Simulation summary

S2Se2SnTi in P3m1, no. 156 | PBE+D3(BJ) | lattice parameter a 3.585 Å | lattice parameter c 11.85 Å
PtNi2Al3 in Cmmm, (010) surface, 6.2 Å film | PBEsol | E_vac − EF 4.75 eV
2H-WTe2 in P63/mmc, sheet, 2 layers | LDA | E_vac − E_CBM 3.88 eV
In2GaP2As in P3m1, Ge substituting for As, 1 in 4 | PBE | theoretical gap between the highest occupied and lowest unoccupied levels 0.000 eV
HfS6TiZr in R3, no. 146, sheet, 2L | r²SCAN+D3(BJ) | energy of cleavage 0.37 J/m²
LiNa2O4Sb in P-6m2, no. 187, neutral V_O defect (next to 1 Sb), -1% biaxial strain in the (0001) plane of the ordered structure, 32-atom supercell | HSE06 (remark: doubtful) | theoretical largest gap near EF 0.800 eV
AsCa4I2P in C2/m, no. 12, (010) surface, 10.9 Å thick film | LDA (remark: doubtful: it includes the strain energy of another functional's geometry) | surface energy γ 0.86 J/m²
AlAsB2Sb2 in P3m1, no. 156, Sn_Sb defect (4-fold site), 1 in every 8 substituted | PBEsol | energy of substitution 0.37 eV
BaO6Pb2Sr in Imm2, no. 44 | PBEsol (remark: doubtful: the cell and its end members may not have kept one structure) | alloy formation enthalpy from the Imma parent compounds BaPbO3 and SrPbO3 3.533 meV/atom
BrI7Pb2Sn2, sheet | HSEsol | theoretical band-gap energy 2.74 eV
ε-Ag3Sn in Pmmn, (001) surface, 5.3 Å film | MACE-MPA-0 (machine-learned potential) | surface energy γ 0.53 J/m²
Mg6SSeTe4 in Cm, no. 8 | HSEsol | theoretical band-gap energy 1.13 eV
wolframite-type O4ScTa, (001) surface, 7.6 Å thick film | PBEsol | ionization potential 6.30 eV
Li2MgPb in P6_3/mmc, no. 194, (0001) surface, 4.3 Å thick film | PBEsol | surface energy γ 0.42 J/m²
BiS3Sb in C2/m, no. 12, sheet, 2L | PBE+rVV10L | E_vac − E_CBM 4.99 eV
rhombohedral GeSe in R3m, (11-20) surface, 9.8 Å film | PBEsol | E_vac − E_CBM 4.25 eV; vs expt.: GeSe (Pnma): electron affinity 4.27 eV (ionisation energy less the band gap)
In6Al5GaP10As2 in P1 | LDA (remark: doubtful: it includes the strain energy of another functional's geometry) | heat of formation -0.36 eV atom⁻¹
Si2TiZr in Pmn2_1, no. 31, (100) surface, 5.6 Å thick film | PBE | E_vac − EF 3.86 eV
CN4Nb4W in P3m1, no. 156, P_N defect (site 2 of 4), 1 in every 16 substituted | PET-OMat-S (machine-learned potential) | energy of substitution 2.80 eV
Al5Sb4As in I-4 | PBE | heat of formation -0.22 eV atom⁻¹
Lu2YN3 in Immm, (010) surface, 9.6 Å film | PBE | E_vac − E_CBM 3.03 eV
Ge2Sb4SeTe7 in P1, neutral Te vacancy (site 5 of 7), 28-atom cell | HSE06@PBE (remark: doubtful) | theoretical largest gap near EF 0.448 eV | theoretical gap between the highest occupied and lowest unoccupied levels 0.448 eV
FeNi, (101) film, approximately 10 Å thick, {111} in cubic notation | r²SCAN | theoretical band-gap energy 0.00 eV
GeSi4Sn in Imm2, no. 44, (010) surface, 4.0 Å thick hydrogen-passivated film | PBEsol | surface energy referenced to the bulk and molecular H2 0.216 J/m²
monoclinic AlNbO4 | HSE06@PBE | theoretical band-gap energy 5.56 eV
rutile GeO2, (110) surface, 15.6 Å thick film | PBEsol | E_vac − E_CBM 6.37 eV
S3Sb2, sheet | r²SCAN (remark: doubtful) | hole effective mass (harmonic mean over directions) 1.771 m_e
O5SnW in Pmc2_1, no. 26 | r²SCAN | atomic volume 13.2 A^3/atom
TiSiC2 in P3m1 | PBEsol | heat of formation -0.12 eV atom⁻¹
HfSe4Zr in R-3m, no. 166, (11-20) surface, 9.9 Å thick film | MACE-MPA-0 (machine-learned potential) | surface energy γ -0.08 J/m²
O6SbSn2Tl in Amm2, no. 38, (010) surface, 5.8 Å thick film | PBEsol (remark: doubtful) | geometric slab thickness excluding atomic radii 7.987 Å
PdSi2Ti in Pmn2_1, no. 31, (010) surface, 17.2 Å thick film | PET-MAD-S 1.6 (machine-learned potential) | surface energy γ 0.99 J/m²